Calculated properties

Task: estimate the RPBE result for the (010) surface of CaIrSn2 (Cmcm) (slab: large).
Answer: ΔE_ads(HCOO) at the RPBE level -2.76 eV

Task: estimate the r²SCAN+U result for rhombohedral LaFeO3 (R-3c).
Answer: cell volume per atom 12 Å3/atom
Experimentally, LaFeO3 (Pnma) has a volume of 12.10 Å³/atom (50 K, diffraction).

Task: estimate the r²SCAN result for Y12ScMg45 (R-3m).
Answer: enthalpy of formation -0.1 eV atom⁻¹

Q: What does HSEsol give for stannite-type Cu2CdSiTe4?
A: The theoretical direct band gap is 1.34 eV, the mass density is 5.93 g/cm3 and the decomposition energy ΔE_d (compound minus competing phases) is -13 meV/atom.
Experimentally, Cu2CdSiTe4 (I-42m) has a density of 5.8811 g/cm³ (tetragonal, calculated from X-ray cell).

Task: estimate the GGA-PBEsol result for LuTi30C31 (R-3).
Answer: mass density 5.31 g/cm3 and density of states at the Fermi level 0.14 per eV per atom

Q: What does r²SCAN give for Ga7NbO12 (P-1)?
A: The shear modulus μ is 78 GPa and the Young's modulus of elasticity is 203 GPa.

Task: estimate the r²SCAN result for the (100) surface of ZnTiN2 (Pna21) (remark: on (100), with the saddle 0.17 eV below the gas).
Answer: r2SCAN activation energy for H2 dissociation from the gas phase 0 eV

Task: estimate the r²SCAN result for the (10-17) surface of CaMg2Zr3N6 (R3m) (remark: may be polar).
Answer: γ_surf 1.6 J m⁻²